First-principles data

crystal	symmetry	case	method	remark	result	experiment
ordered Mg0.5Zn2.5Y2Mn	No. 107	-	HSE06	-	total magnetic moment per atom 0.7 μ_B/atom	-
Ag1 Ni4 Sn1	No. 216	on the lattice of AgCu4Sn	PBEsol	-	density of states N(E) averaged over approximately EF ± 0.2 eV 1.203 states/eV per atom	-
Ga1 La4 Mg2 N2 Tl1	No. 139	-	r²SCAN+D3(BJ)-ATM+SOC	-	heat of formation -0.9 eV per atom	-
Cd1 S2 Se1 Zn2	No. 9	-	MS-B86bl	doubtful: it includes the strain energy of another functional's geometry	mixing enthalpy with respect to Cc CdZn2Se3 and Cc CdZn2S3 4.612 meV atom⁻¹	-
Cl4 In2 Se1	No. 139	-	PET-OMat-S (machine-learned potential)	-	average volume per atom 33 Å³ per atom	-
Bi5 O12 Ti2	No. 12	-	rVV10	doubtful: it includes the strain energy of another functional's geometry	heat of formation -2.0 eV per atom	-
Na4Zr2Se3S3	Cm	-	PET-OMat-S+D3(BJ) (machine-learned potential)	-	heat of formation -1.4 eV per atom	-
ZrTiS4Br4	C2	-	HSE06+D3(BJ)	-	calculated band gap 2.0 eV	-
Al1 B1 P2	No. 115	on the lattice of AlBAs2	HSE06	-	calculated band gap 1.6 eV	-
ordered LiZnAs0.25P0.75	No. 8	-	vdW-DF2	-	average volume per atom 17 Å³ per atom	-
C3 Nb3 W1	No. 160	-	MACE-MPA-0 (machine-learned potential)	without LO-TO splitting	highest Γ-point phonon frequency 589 1/cm	-
ordered Ba0.5Sr0.5Te	No. 160	-	HSE06	-	calculated Eg^dir 2.968 eV	-
Bi1 Co1 Te1	No. 31	-	HSEsol	-	density of states N(E) averaged over approximately EF ± 0.2 eV 0.234 states/eV per atom	-
Al3 Sc3 Si2 Zn1	No. 189	-	PBEsol	-	c33 167.2 GPa; c44 79.45 GPa; Hill-averaged Poisson ratio 0.238; aggregate compressional wave velocity VP 7.083 km s⁻¹; transverse elastic wave velocity in the polycrystal 4.156 km s⁻¹; ΘD (elastic) 535.1 K	-
Al2 C1 N1 Sc6	No. 225	+2.4% uniaxial strain along [111]	HSE06	-	density of states N(E) averaged over approximately EF ± 0.2 eV 0.266 states/eV per atom	-
LaBiAl2O6	Imm2	+1.5% uniaxial strain along [100]	HSE06	-	longest Bi–X distance (X = first-shell neighbor) 3.058 Å; average lateral strain -0.255 %	-
Ti2HfIn	Cmmm	-	optB86b-vdW	-	density of states N(E) averaged over approximately EF ± 0.4 eV 1.241 states/eV per atom	-
TiPTe	Immm	-	HISS+SOC	-	density of states N(E) averaged over approximately EF ± 0.2 eV 0.082 states/eV per atom	-
Al1 Lu1 Zn1	No. 74	-	PBEsol	-	K0 86 GPa	-
Ag3 Bi2 Fr1 Rb2	No. 166	-	rMS-RPBEl	-	calculated Eg^dir 1.431 eV	-
C54 TiGe2	Fddd	-1% biaxial strain in the (100) plane	LDA	-	average volume per atom 15 Å³ per atom	unstrained TiGe2 (Fddd): volume 15.97 Å³/atom (diffraction)
Ag3 In1	No. 187	on the lattice of Ag3Al	rSCAN	-	density of states N(E) averaged over approximately EF ± 0.2 eV 0.207 states/eV per atom; mean Fermi velocity ⟨vF⟩ 12.11 10⁵ m/s	-
O4 Si1 Zr1	No. 141	-1% biaxial strain in the (110) plane	PBEsol	-	calculated band gap 4.7 eV	unstrained O4 Si1 Zr1 (I41/amd): band gap 7.1 eV (estimate from synchrotron-excited luminescence spectra)
ordered BeZnSe1.5S0.5	No. 8	-	HSE06	doubtful: it includes the strain energy of another functional's geometry	mixing enthalpy with respect to Cm BeZnSe2 and Cm BeZnS2 13.83 meV atom⁻¹	-